Simulation summary

1. Br₂Ge in Fd3̄m, no. 227: HSE06 calculated band-gap energy 3.31 eV
2. TiTcO4 in P21212: r2SCAN+U bulk modulus K 239 GPa
3. calcium copper oxide (CaCu₄O₃) in Pmma, no. 51: r2SCAN largest atomic magnetic moment 0.52 Bohr magnetons, saturation magnetisation μ_0M_s 0.00 T, Fermi-level spin polarization magnitude 0.00 %, magnetic energy difference ΔE = E_other − E_FM (lowest-energy other order) -94 meV per magnetic atom
4. potassium manganese tantalum oxide (K₃Mn₄Ta₃O₁₇) in P3m1, no. 156: r2SCAN net magnetization 0.00 μB/atom
5. MgMo2O4 in Fd-3m: r2SCAN+U, by a search for non-collinear orders total magnetic moment allowing for noncollinear order 0.00 μB per formula unit
6. C₃Mn₄N in P6̄m2, no. 187: r2SCAN mean atomic volume 7.7 Å3/atom
7. Ta-Mn compound TaMn in I4₁/amd, no. 141: r2SCAN mean atomic volume 15.3 Å3/atom
8. copper iron oxide (CuFe₃O₆) in Ia3̄, no. 206: r2SCAN+U mean atomic volume 10.3 Å3/atom
9. Cu2CSe3 in Imma: r2SCAN+rVV10 mean atomic volume 19.1 Å3/atom
10. calcium magnesium iron oxide (CaMgFe₂O₅) in Cmcm, no. 63: r2SCAN+U ρ 4.50 g/cc, energy above the convex hull of competing phases 22 meV/atom
11. Bi2Co2O5 in Iba2: r2SCAN+U+rVV10 mean atomic volume 14.8 Å3/atom
12. TiGe3 in P-1: r2SCAN mean atomic volume 17.6 Å3/atom
13. VO2 in F-43m: r2SCAN+U energy of the lowest non-altermagnetic order relative to the lowest altermagnetic order -220.9 meV per magnetic atom
14. yttrium chromium nickel silicide (Y₂CrNiSi₄) in Pmmn, no. 59, (112) surface plane: r2SCAN work function Φ 3.86 eV
15. NiO₆SiY₂ in C2/c, no. 15: r2SCAN+U ρ 4.74 g/cc, energy above the convex hull of competing phases 93 meV/atom
16. triclinic BiO₄Ta: r2SCAN calculated band-gap energy 3.35 eV [experimental value: band gap = 2.77 eV (powder, UV-visible diffuse reflectance)]